AlN, +3.6% uniaxial deformation along [11-20], cell otherwise fixed by DFT-PBE => energy relative to the unstrained cell 15.04 meV/atom, uniaxial stress, positive in tension 12.39 GPa
In₃PSb₂ [I4/mmm, #139], uniaxial strain ε = +0.8% along [001] by DFT-PBE => volume 27 Å³ per atom
SiO₂ [P1, #1] by PBE0@PBE => calculated band gap 8.3 eV [lab value: SiO2 (quartz, P3121): band gap = 9.0 eV (approximate)]
Ni6Al7In2 [R3], -1.2% uniaxial strain along [1-100] by PET-OMAD-S (machine-learned potential) => volume 14 Å³ per atom
CuInTe2 [P4/mmm] by PET-OMAD-S (machine-learned potential) => volume 24 Å³ per atom [lab value: CuInTe2 (I-42d): volume = 29.33 Å³/atom (diffraction)]
cubic ReO₃ [Pm-3m, #221] by revPBE => density of states within about 0.4 eV of the Fermi level 0.227 states/eV per atom
Ag₂CsSbTe₄ [I-42m, #121] by PET-OMAD-S (machine-learned potential) => volume 36 Å³ per atom
L11 CuPt, uniaxial strain ε = +2% along [0001] by PET-OMat-S (machine-learned potential) => energy relative to the unstrained cell 3.807 meV/atom, uniaxial stress, positive in tension 4.413 GPa
GaInN₂ [P3m1, #156], uniaxial strain ε = -0.5% along [11-20] by MACE-MPA-0 (machine-learned potential) => energy relative to the unstrained cell 0.175 meV/atom, uniaxial stress, positive in tension -0.801 GPa
PbZrBa₂O₆ [P4/mmm, #123], 2.5 GPa by PET-OMAD-S (machine-learned potential) => volume 15 Å³ per atom
In3Ga2Al3N8 [P3m1] by DFT-PBE => lattice constant a 3.310 Å, lattice constant c 21.69 Å, density 5.462 g/cm³, mean distance to the nearest neighbour 1.975 Å
monoclinic AlGaO₃ by DFT-PBEsol => hole mass (harmonic mean over directions) 3.617 m_e
Ni₂Co₃Si₁₀ [I4/mmm, #139], -2.4% biaxial strain in (110), no Poisson relaxation by DFT-PBE => density of states within about 0.4 eV of the Fermi level 0.205 states/eV per atom, energy relative to the unstrained cell 18.74 meV/atom, mean in-plane stress, positive in tension -10.14 GPa
SnNi₄Si [P-6m2, #187] by DFT-PBEsol => volume 12 Å³ per atom
Cd₂STe [P3m1, #156] by optB88-vdW => volume 31 Å³ per atom
Pt3Cd3Ga2 [Pmm2], at 4 GPa by RPBE => density of states within about 0.2 eV of the Fermi level 0.326 states/eV per atom
GeSi₃O₈ [Pmmm, #47], 10 GPa by DFT (LDA) => mean electron effective mass 0.55 electron masses
Sr2Bi [I4/mmm] by DFT-PBEsol => volume 38 Å³ per atom [lab value: volume = 36.98 Å³/atom (diffraction)]
InGaAlSb3 [Imm2] by DFT-PBEsol => density 5.188 g/cm³, mean distance to the nearest neighbour 2.692 Å, lattice constant a 4.430 Å, lattice constant b 4.437 Å, lattice constant c 18.78 Å, mean distance from the Sb site to its 4 nearest neighbours 2.715 Å
AlInN₂ [P3m1, #156] by PET-OMAD-S (machine-learned potential) => shear modulus (Hill average) 71.47 GPa, Young's modulus (Hill average) 186.5 GPa, elastic constant C11 253.5 GPa, elastic constant C12 114.8 GPa, elastic constant C13 94.05 GPa, elastic constant C33 325.1 GPa
Pb₂Si₃C₃Sn₂ [R3m, #160] by DFT (LDA) => density of states within about 0.2 eV of the Fermi level 0.297 states/eV per atom
NiAuSn2 [P-3m1] by BLYP => formation energy -0.1 eV per atom
Cd₂SSe [P4/mmm, #123], uniaxial strain ε = -0.8% along [001] by PBEsol+D3 => lowest optical phonon at the zone centre (negative if imaginary) 35.59 cm⁻¹
ScNa₃I₆ [Fm-3m, #225] by DFT-HSE06 => calculated band gap 3.3 eV